HSE run on BeMg2Zn2Te5 [R3m], +1.2% uniaxial strain along [1-100] finished: theoretical minimum direct band gap = 2.594 eV
r²SCAN run on BiSrCsBr6 [P312], under biaxial strain of +1.6% in the (11-20) plane finished: theoretical minimum direct band gap = 4.076 eV
LDA (VWN) run on K6S2Se [I4/mmm] finished: theoretical minimum direct band gap = 2.081 eV
AM05 run on Li2CdSnBr6 [R3] finished: theoretical minimum direct band gap = 2.639 eV
DD-RSH-CAM run on Tl2LiKO2 [Cm] finished: theoretical minimum direct band gap = 3.127 eV
DD-PBE0 run on AgCaSCl [R3m] finished: theoretical minimum direct band gap = 3.404 eV
HSE run on Hf2TiSiC4 [P3m1] finished: theoretical minimum direct band gap = 1.826 eV
WC run on MgGeN2 [R-3m], (10-10) biaxial strain, ε∥ = -3%, ε⊥ = 0 finished: theoretical minimum direct band gap = 3.272 eV [observed: MgGeN2 (Pna21): band gap 4.28 eV (film, optical transmittance)]
GGA-PBEsol run on BeRb2Cs2AsP [R3m], under biaxial strain of +0.75% in the (0001) plane finished: theoretical minimum direct band gap = 1.045 eV
HISS+SOC run on AgAuF6 [P312] finished: theoretical minimum direct band gap = 1.823 eV
LDA run on KH2N [Cm] finished: theoretical minimum direct band gap = 1.786 eV
evGW0@r2SCAN run on GaInSc2N4 [P3m1], +0.8% [0001] uniaxial strain finished: theoretical minimum direct band gap = 2.515 eV
LMBJ run on CdZn5MgTe7 [Cm] finished: theoretical minimum direct band gap = 2.304 eV
rev-vdW-DF2 run on M'-TaYO4, under biaxial strain of -1.5% in the (010) plane finished: theoretical minimum direct band gap = 4.519 eV [observed: unstrained TaYO4 (C2/c): band gap 5.0 eV (transmittance)]
r²SCAN run on Li4OBr2 [I4/mmm], +2.25% uniaxial deformation along [110], cell otherwise fixed finished: theoretical minimum direct band gap = 5.480 eV
r2SCAN0 run on Pb2BaF6 [Immm], at 2.5 GPa finished: theoretical minimum direct band gap = 7.289 eV